First-principles data

Q: What does r²SCAN+rVV10 give for rhombohedral KAsF₆ [R3̄]?
A: The calculated band gap is 6.4 eV.

Q: What does PBE give for monoclinic InGaAlN₃ [Cm] (shear strain of +3.38% between the [001] and [010] directions)?
A: The calculated smallest direct gap is 0.939 eV.

Q: What does TPSS give for tetragonal Mn₂CoPd [P4/mmm]?
A: The density of states within about 0.2 eV of the Fermi level is 0.486 states/eV per atom, the mean Fermi velocity is 3.608 10⁵ m/s, the spin polarisation near the Fermi level is 59.74 % and the largest spin moment on one atom is 3.489 μB.

Task: estimate the r2SCAN result for orthorhombic NaBiS₂ [Fdd2].
Answer: volume 24 Å³/atom

Task: estimate the rSCAN result for HfTa [P-3m1].
Answer: energy of formation 0.3 eV/atom

Q: What does PBEsol give for Sn2Si7C [P1] (remark: doubtful: it relaxed to a cell whose proportions differ from the given one's by over 8%)?
A: The lowest optical phonon at the zone centre (negative if imaginary) is 58.28 cm⁻¹.

Q: What does PBE give for trigonal Sn₂Si₆C₇Ge [P3m1]?
A: The density of states within about 0.4 eV of the Fermi level is 0.109 states/eV per atom.

Q: What does MACE-MPA-0 (machine-learned potential) give for Zr2NbAl9 [C2/m]?
A: The lowest optical phonon at the zone centre (negative if imaginary) is 135.3 cm⁻¹.

Task: estimate the PBE result for tetragonal ordered Ge₀.₅Si₀.₅O₂ [I4̄m2] (remark: doubtful).
Answer: hole mass (harmonic mean over directions) 2.574 m_e

Q: What does PBEsol give for TiSiO4 [P-3m1]?
A: The mean electron mass is 1.22 m_e.

Q: What does PBEsol give for tetragonal YFe₄Al₈ [I4/mmm] (+1.6% equibiaxial strain in (001))?
A: The lattice constant a is 8.753 Å, the lattice constant c is 4.942 Å, the density is 4.632 g/cm³, the mean distance to the nearest neighbour is 2.577 Å, the shortest distance from Al to its first shell of neighbours is 2.526 Å and the longest distance from Al to its first shell of neighbours is 3.165 Å.
When unstrained YFe4Al8 (CeMn4Al8 type (ordered ThMn12), I4/mmm) is measured, a = 8.72, c = 5.04 Å (X-ray diffraction).

Q: What does PBEsol give for orthorhombic Si₂N₂O [Cmc2₁] (-3.6% equibiaxial strain in (010))?
A: The energy relative to the unstrained cell is 30.99 meV/atom and the mean in-plane stress, positive in tension is -11.26 GPa.

Q: What does PET-OMat-S (machine-learned potential) give for ilmenite-type LiNbO₃?
A: The volume is 12 Å³/atom.
In experiments on it, the volume is 11.26 Å³/atom (diffraction).

Task: estimate the PBE+rVV10L result for Sn [Fm-3m].
Answer: volume 28 Å³/atom
In the lab, Sn (I41/amd) shows a volume of 27.05 Å³/atom (diffraction).

Q: What does MACE-MPA-0 (machine-learned potential) give for KLaSiS4 [P21/m] (-1% uniaxial strain along [100])?
A: The energy relative to the unstrained cell is 0.357 meV/atom and the uniaxial stress, positive in tension is -0.423 GPa.

Task: estimate the PBEsol result for monoclinic LaYCo₄Cd₄As₄ [Pm].
Answer: density 8.125 g/cm³, mean distance to the nearest neighbour 2.524 Å, lattice constant a 7.587 Å, lattice constant b 3.857 Å, lattice constant c 8.564 Å and β of the conventional cell 98.43 °

Q: What does HSEsol give for In6P4SbAs [C2]?
A: The calculated smallest direct gap is 0.602 eV.

Task: estimate the r2SCAN result for tetragonal InSnTe₂ [P4/mmm] (-1% equibiaxial strain in (001)).
Answer: volume 31 Å³/atom

Task: estimate the PBE result for orthorhombic PtIrSi₂ [Pmn2₁].
Answer: calculated band gap 0.0 eV

Q: What does GFN1-xTB (tight binding) give for 2H-WS₂ [P6₃/mmc] (+3% equibiaxial strain in (0001))?
A: The mean electron mass is 0.53 m_e.

Q: What does r2SCAN give for cubic TiTaRuCu [F4̄3m] (at p = 6 GPa)?
A: The lowest optical phonon at the zone centre (negative if imaginary) is 139.3 cm⁻¹.

Task: estimate the PET-MAD-S 1.6 (machine-learned potential) result for monoclinic AgCu₂Sn [Pm] (uniaxially strained by +0.8% along [010]).
Answer: volume 16 Å³/atom

Task: estimate the PBE result for cubic MnAu [Pm3̄m] (uniaxial strain ∥ [001]: +1%, transverse dimensions constant).
Answer: density of states within about 0.4 eV of the Fermi level 0.583 states/eV per atom, largest spin moment on one atom 3.946 μB, energy relative to the unstrained cell 0.641 meV/atom and uniaxial stress, positive in tension 1.170 GPa
As measured, unstrained MnAu (CsCl type, tetragonally distorted at room temperature, P4/mmm) has an ordered moment of 4.6 μB (for Mn, extrapolated to 0 K).

Q: What does PBEsol give for M'-LuTaO4 [P2/c] (+1% biaxial strain in the (001) plane)?
A: The calculated smallest direct gap is 4.337 eV.

Task: estimate the PBEsol result for monoclinic Ga₅AlSb₆ [Cm] (remark: doubtful: the gap is so narrow that the bands may be inverted).
Answer: mean electron mass 0.02 m_e

Q: What does r2SCAN give for monoclinic Cd₆TeS₃Se₂ [Cm]?
A: The lattice constant a is 15.87 Å, the lattice constant b is 4.307 Å, the lattice constant c is 10.21 Å, the density is 5.215 g/cm³, the mean distance to the nearest neighbour is 2.600 Å and the β of the conventional cell is 105.4 °.

Task: estimate the GFN1-xTB (tight binding) result for orthorhombic ordered Ge₀.₃₇₅Si₀.₆₂₅ [Amm2] (remark: without LO-TO splitting).
Answer: top optical phonon 436 cm-1

Q: What does PBEsol+U give for orthorhombic IrMoO₄ [Cmmm] (remark: not the ground state)?
A: The density of states at the Fermi level is 0.234 states/eV per atom, the spin polarisation near the Fermi level is 18.27 % and the largest spin moment on one atom is 1.578 μB.

Q: What does HSE06 give for monoclinic InScAlN₃ [P2₁]?
A: The calculated smallest direct gap is 3.866 eV.

Task: estimate the MACE-MPA-0 (machine-learned potential) result for Fe3Pt4Ni5 [Pmmm] (-1.2% uniaxial strain along [001]).
Answer: volume 13 Å³/atom

Task: estimate the GW (G₀W₀@PBE) result for ScBi2AlO6 [R3] (+3% biaxial strain in the (0001) plane).
Answer: calculated band gap 3.7 eV

Q: What does PBEsol give for monoclinic Cd₅HgSe₃Te₃ [Cm] (uniaxially strained by -0.5% along [100])?
A: The lattice constant a is 7.678 Å, the lattice constant b is 13.40 Å, the lattice constant c is 7.716 Å, the density is 6.122 g/cm³, the mean distance to the nearest neighbour is 2.680 Å and the shortest distance from Te to its first shell of neighbours is 2.773 Å.